Calculated properties

- MgTe (F-43m): GGA-PBE shear modulus (VRH average) 12.52 GPa, Young's modulus (Voigt–Reuss–Hill average) 33.44 GPa, total energy per atom referenced to the wurtzite (B4) structure 0.99 meV per atom
- trigonal InGa3N3As (P3m1, #156): GFN1-xTB (tight binding) shear modulus (VRH average) 30.72 GPa, Young's modulus (Voigt–Reuss–Hill average) 81.52 GPa, C11 118.7 GPa, C12 54.62 GPa, C13 53.42 GPa, C33 148.1 GPa
- tetragonal CoRh4Al5 (P4/m, #83): PET-OMat-S (machine-learned potential) shear modulus (VRH average) 93.14 GPa, Young's modulus (Voigt–Reuss–Hill average) 239.4 GPa, C11 306.7 GPa, C12 113.5 GPa, C13 136.6 GPa, C33 283.3 GPa
- monoclinic CSi2 (Cm, #8): PET-MAD-S 1.6 (machine-learned potential) shear modulus (VRH average) 98.30 GPa, Young's modulus (Voigt–Reuss–Hill average) 240.5 GPa
- Zn8S5Se3 (P3m1): MACE-MPA-0 (machine-learned potential) shear modulus (VRH average) 29.12 GPa, Young's modulus (Voigt–Reuss–Hill average) 75.78 GPa, C11 104.8 GPa, C12 48.77 GPa, C13 35.63 GPa, C33 122.6 GPa
- trigonal Sc2GaAl3N6 (P3m1, #156): PET-OMAD-S+D3(BJ) (machine-learned potential) shear modulus (VRH average) 166.5 GPa, Young's modulus (Voigt–Reuss–Hill average) 403.3 GPa, C11 492.2 GPa, C12 125.0 GPa, C13 85.16 GPa, C33 520.3 GPa
- cubic CuInCr4S8 (F-43m, #216): MACE-MPA-0 (machine-learned potential) shear modulus (VRH average) 36.70 GPa, Young's modulus (Voigt–Reuss–Hill average) 95.77 GPa, C11 123.5 GPa, C12 60.79 GPa, C44 40.77 GPa, Poisson's ratio (Voigt–Reuss–Hill average) 0.305
- trigonal ordered ZnS0.5Se0.5 (P3m1, #156): GGA-PBEsol shear modulus (VRH average) 31.29 GPa, Young's modulus (Voigt–Reuss–Hill average) 81.93 GPa, C11 116.1 GPa, C12 54.62 GPa, C13 42.52 GPa
- trigonal ordered HfS1.8Se0.2 (P3m1, #156): MACE-MPA-0+D3(BJ) (machine-learned potential) shear modulus (VRH average) 24.87 GPa, Young's modulus (Voigt–Reuss–Hill average) 62.53 GPa, C11 149.4 GPa, C12 30.41 GPa, C13 10.55 GPa, C33 47.90 GPa
- orthorhombic ordered Mg0.25Cd0.25Zn0.5O (Pmm2, #25): LDA shear modulus (VRH average) 34.07 GPa, Young's modulus (Voigt–Reuss–Hill average) 94.55 GPa, Poisson's ratio (Voigt–Reuss–Hill average) 0.388, longitudinal wave velocity of the polycrystalline aggregate 5.775 km s⁻¹, transverse elastic wave velocity in the polycrystal 2.475 km s⁻¹
- tetragonal Fe2Pt3Co3 (P4mm, #99): SevenNet-l3i5 (machine-learned potential) shear modulus (VRH average) 76.86 GPa, Young's modulus (Voigt–Reuss–Hill average) 206.6 GPa, C11 317.0 GPa, C12 218.6 GPa, C13 185.8 GPa, C33 231.8 GPa
- InGa7Se7S (P3m1): SevenNet-0+D3(BJ) (machine-learned potential) shear modulus (VRH average) 16.19 GPa, Young's modulus (Voigt–Reuss–Hill average) 41.59 GPa, C11 80.87 GPa, C12 28.61 GPa, C13 10.74 GPa, C33 45.40 GPa
- wurtzite GaN: r²SCAN shear modulus (VRH average) 114.7 GPa, Young's modulus (Voigt–Reuss–Hill average) 288.2 GPa, C11 362.9 GPa, C12 131.1 GPa, C13 94.96 GPa; vs observed: shear modulus 121 GPa (wurtzite, single crystal, indentation), Young's modulus 308 GPa (single crystal), C11 390 GPa (wurtzite), C12 145 GPa (single crystal, 300 K), C13 106 GPa (wurtzite, single crystal, bulk)
- trigonal Cd2ZnF6 (P-3m1, #164): SevenNet-l3i5 (machine-learned potential) shear modulus (VRH average) 18.93 GPa, Young's modulus (Voigt–Reuss–Hill average) 53.22 GPa, C11 112.8 GPa, C12 79.57 GPa, C13 85.85 GPa, C33 124.6 GPa
- tetragonal Fe2CoMn (P4/mmm, #123): MACE-MPA-0 (machine-learned potential) shear modulus (VRH average) 56.61 GPa, Young's modulus (Voigt–Reuss–Hill average) 145.5 GPa, C11 240.2 GPa, C12 -9.32 GPa, C13 95.71 GPa, C33 183.5 GPa
- rhombohedral PbSnS2 (R-3m, #166): LDA shear modulus (VRH average) 37.72 GPa, Young's modulus (Voigt–Reuss–Hill average) 94.67 GPa, C11 112.1 GPa, C12 31.69 GPa, C13 49.11 GPa, C33 95.37 GPa